First-principles data

Task: estimate the HSE06 + spin-orbit coupling result for CB electrons in Hg2(H4TeO6)(H6TeO6)·2H2O in P-1, #2.
Answer: maximum power factor divided by relaxation time at room temperature 11 ×10¹⁰ W/(m K² s), maximum power factor divided by relaxation time at 600 K 22 ×10¹⁰ W/(m K² s) and maximum power factor divided by relaxation time at 900 K 29 ×10¹⁰ W/(m K² s)

Q: What does HSE06 + spin-orbit coupling give for p-type conduction in Ba2MgAsP in Cmc21, #36?
A: The thermopower at 900 K for a doping level of 1e+18 cm⁻³ is 686 uV/K, the thermopower at 900 K for a doping level of 1e+19 cm⁻³ is 488 uV/K, the thermopower at 900 K for a doping level of 1e+20 cm⁻³ is 297 uV/K and the thermopower at 900 K for a doping level of 1e+21 cm⁻³ is 130 uV/K.

Task: estimate the HSE06 + spin-orbit coupling result for electrons in AlPO4 in P21.
Answer: thermopower at room temperature for a doping level of 1e+18 cm⁻³ -420 uV/K, thermopower at room temperature for a doping level of 1e+19 cm⁻³ -227 uV/K and thermopower at room temperature for a doping level of 1e+20 cm⁻³ -76 uV/K

Task: estimate the DFT (r2SCAN) result for Bi2Si3O9 in P63/m.
Answer: thermal pressure slope ∂P_th/∂T along a at room temperature 1.2 MPa/K, compressive thermal stress along b per unit temperature rise in a fixed cell at room temperature 1.2 MPa/K and compressive thermal stress along c per unit temperature rise in a fixed cell at room temperature 0.76 MPa/K

Q: What does r2SCAN+rVV10 and r2SCAN give for Ba5Ga4Se10 in Fmm2 (remark: signs depend on the cell's orientation)?
A: The e15 component of the piezoelectric stress tensor is -0.06 C m⁻², the e24 component of the piezoelectric stress tensor is 0.24 C m⁻², the e31 component of the piezoelectric stress tensor is 0.03 C m⁻², the e32 component of the piezoelectric stress tensor is 0.16 C m⁻² and the e33 component of the piezoelectric stress tensor is 0.59 C m⁻².

Task: estimate the hybrid DFT (HSE06) result for BaMg5Sb4 in P-3m1, #164.
Answer: electronic part of the relative permittivity (ε_el) 10.0, index of refraction (n) 3.17, refractive index anisotropy (Δn) 0.107, electronic zero-frequency reflectivity R(0) 0.270 and optical polarizability 51.9 Å³ per formula unit

Q: What does r2SCAN+rVV10 give for manganese thiophosphate in C2/m, #12 (remark: without LO-TO splitting)?
A: The highest phonon wavenumber at q = 0 (without LO–TO splitting) is 568 cm^-1.
Experimentally, it has a highest zone-centre phonon of 581 cm⁻¹ (monoclinic layered, single crystal, 300 K, Raman scattering).

Task: estimate the DFT (r2SCAN) result for Rb2Pd3S4 in Fddd, #70 (at 300 K).
Answer: frequency below which phonons contribute 50% of κ_L in 100 nm grains 90 cm^-1 and frequency below which phonons contribute 90% of κ_L in 100 nm grains 159 cm^-1

Task: estimate the DFT (r2SCAN) result for SrBiO2(NO3) in Cm (remark: signs depend on the cell's orientation).
Answer: electronic contribution to the Pockels coefficient r21 0.83 pm/V, electronic contribution to the Pockels coefficient r42 0.90 pm/V, electronic contribution to the Pockels coefficient r33 0.22 pm/V, electronic contribution to the Pockels coefficient r23 0.84 pm/V, electronic contribution to the Pockels coefficient r62 0.77 pm/V and electronic contribution to the Pockels coefficient r13 0.09 pm/V

Task: estimate the DFT (r2SCAN) result for Na2In2SiS6 in Cc, #9.
Answer: largest linear electro-optic coefficient 1.96 pm/V, maximum electro-optic figure of merit n³r 16.8 pm/V and max. EO figure of merit n³r/ε_r (ε_r parallel to the field) 2.13 pm/V

Q: What does r2SCAN + spin-orbit coupling give for p-type conduction in Mg8ZnN6 in P63/mcm, #193?
A: The thermopower at 600 K for a doping level of 1e+18 cm⁻³ is 754 uV/K, the thermopower at 600 K for a doping level of 1e+19 cm⁻³ is 555 uV/K, the thermopower at 600 K for a doping level of 1e+20 cm⁻³ is 357 uV/K and the thermopower at 600 K for a doping level of 1e+21 cm⁻³ is 160 uV/K.

Task: estimate the DFT (r2SCAN) result for CaB4O7 in Pmn21.
Answer: conduction band edge slope dE_c/dT at room temperature with fixed lattice parameters -0.25 meV/K, zero-point renormalization of the conduction band minimum at fixed lattice parameters -324 meV and phonon-induced CBM shift at room temperature in a fixed cell -365 meV